{"compound": "fergusonite NbYO₄", "space_group": "C2/c", "measured": "volume = 12.22 Å³/atom (diffraction)", "method": "r2SCAN", "volume per atom [Å³ per atom]": 12.3}
{"compound": "Zn₄BeMgS₆", "space_group": "Cm", "system": "uniaxially strained by +2% along [100]", "method": "HSE06", "computed smallest direct gap [eV]": 3.776, "hole conductivity effective mass (directional harmonic mean) [m₀]": 0.597, "ΔE vs. the undeformed cell [meV atom⁻¹]": 2.097, "uniaxial stress (tension positive) [GPa]": 1.839}